First-principles data

ZnGeSiO5 in C2/c was studied in r²SCAN, where its volume equals 10.6 A^3/atom.
Within r2SCAN+U, BaLaMnF7 in Pna21, No. 33 is found to have a volume of 14.6 A^3/atom.
AlNO4 in C2 was studied in r2SCAN+rVV10, where its volume equals 11.4 A^3/atom.
Y3CuAs2O2 in P21/c, No. 14 was studied in r2SCAN+rVV10, where its volume equals 17.9 A^3/atom.
Within r2SCAN+rVV10, VSnAs2 in C2/m, No. 12 is found to have a volume of 19.9 A^3/atom.
Ca2LaGaS5 in Pnma was studied in r²SCAN, where its volume equals 23.4 A^3/atom.
AgHf2BO6 in P21/c, No. 14 was studied in r²SCAN, where its volume equals 11.7 A^3/atom.
Within r²SCAN, Ac2Fe3Si4 in Cmcm, No. 63 is found to have a volume of 19.1 A^3/atom.
Cu3InO3 in R-3c, No. 167 was studied in r²SCAN, where its volume equals 13.0 A^3/atom.
Within r²SCAN, Ta4MnFe in P4/nmm, No. 129 is found to have a volume of 16.1 A^3/atom.
ScIrS3 in P21/c was studied in r2SCAN+rVV10, where its volume equals 17.8 A^3/atom.
Within r2SCAN+rVV10, Bi2S5 in P21, No. 4 is found to have a volume of 26.8 A^3/atom.
Within r²SCAN, La3CrTiN6 in Cm, No. 8 is found to have a volume of 14.2 A^3/atom.
Within r2SCAN+U, CoNbF6 in P21/c, No. 14 is found to have a volume of 14.4 A^3/atom.
Within r2SCAN+rVV10, CoAlCrBSe6 in P3 is found to have a volume of 20.2 A^3/atom.
Cu3Be2O5 in P-4m2, No. 115 was studied in r2SCAN+U, where its volume equals 9.1 A^3/atom.
Within r2SCAN+rVV10, Cu4AuPO4 in I4/m, No. 87 is found to have a volume of 14.3 A^3/atom.
CoAuTe4 in P2/m, No. 10 was studied in r2SCAN+rVV10, where its volume equals 25.3 A^3/atom.
Within r2SCAN+rVV10, Mn3InGaAs4 in P3m1, No. 156 is found to have a volume of 19.5 A^3/atom.
ThMn12-type YFe12 in I4/mmm, No. 139 was studied in r²SCAN, where its volume equals 13.2 A^3/atom.
beta-KrF2 in P42/mnm was studied in r2SCAN+rVV10, where its volume equals 19.2 A^3/atom.
Within r²SCAN, Ti2MoCr in Pmma, No. 51 is found to have a volume of 15.7 A^3/atom.
Within r²SCAN, MnS in Ibam is found to have a volume of 21.9 A^3/atom. When MnS (F-43m) is measured, the volume is 21.95 Å³/atom (diffraction).
CeYPaO6 in P3m1, No. 156 was studied in r²SCAN, where its volume equals 13.2 A^3/atom.